Computed values

With AM05, we obtain for alpha-zinc phosphide a volume of 18 Å³ per atom. In the lab, it shows a volume of 18.59 Å³/atom (diffraction).
With rev-vdW-DF2, we obtain for NaOsO3 (space group Pnma) an isotropic shear modulus of 91.3 GPa, an isotropic Young's modulus of 230 GPa, an isotropic Poisson's ratio of 0.259, an elastic constant C11 of 282 GPa, an elastic constant C12 of 72.3 GPa and an elastic constant C13 of 146 GPa.
Calculations on BaHo2ZnO5 (space group No. 62) with PBE0 yield a volume of 14 Å³ per atom. Measurements on it find a volume of 13.85 Å³/atom (diffraction).
With revPBE+D3, we obtain for rock-salt europium telluride (remark: the same as its TO mode, since it is a metal in this method) a LO phonon at Γ of 125 cm⁻¹. Experiment gives EuTe (phase not stated) a zone-centre LO phonon of 145 cm⁻¹ (1.8 K, resonant Raman scattering).
With HISS, we obtain for Ba2BiInS5 (space group No. 36) (geometry optimized at the r²SCAN+rVV10 level) a calculated band gap of 2.6 eV. Experimentally, Ba2BiInS5 (Cmc21) has a band gap of 1.55 eV (UV-vis-NIR optical absorption).
With DFT-r2SCAN, we obtain for Zn4Si2O7(OH)2·H2O (space group No. 44) a calculated least direct gap of 4.04 eV.
With DFT (LDA), we obtain for diiron phosphide (Fe2P) (space group No. 189) a bulk modulus of 278 GPa. Experiment gives it a bulk modulus of 165 GPa (powder).
Calculations on pyrite-type SiP2 (space group Pa-3) with r²SCANh yield a volume of 16 Å³ per atom. As measured, it has a volume of 15.28 Å³/atom (diffraction).
With MS2, we obtain for orthorhombic copper zinc silicon sulfide a formation energy of -0.5 eV per atom.
With MS2, we obtain for sodium tungstate (Na2WO4) (space group No. 227) a formation energy of -2.2 eV per atom. In experiments on Na2WO4 (Fd-3m), the formation enthalpy is -1543.9 kJ/mol.
Calculations on chromium gallium carbide (Cr2GaC) (space group No. 194) with HSE06+D3 yield an elastic constant C33 of 258 GPa, an elastic constant C44 of 112 GPa and an elastic constant C66 of 99.3 GPa.
Calculations on CaB6 (space group Pm-3m) with DFT (LDA) yield a volume of 10 Å³ per atom. Experimentally, CaB6 (Pm-3m) has a volume of 10.17 Å³/atom (diffraction).
Calculations on KV2O4(IO3)3 (space group No. 46) with revPBE yield a volume of 18 Å³ per atom. Experimentally, it has a volume of 15.30 Å³/atom (293 K, diffraction).
With r²SCAN+D3, we obtain for PbVO2(SeO3)F (space group No. 61) a formation energy of -1.9 eV per atom.
Calculations on europium hexaboride (EuB6) (space group No. 221) with HSEsol yield a calculated band gap of 0.0 eV.
Calculations on Bi2O2Se (space group I4/mmm) (on the r2SCAN structure) with G0W0 from PBE yield a calculated least direct gap of 1.98 eV.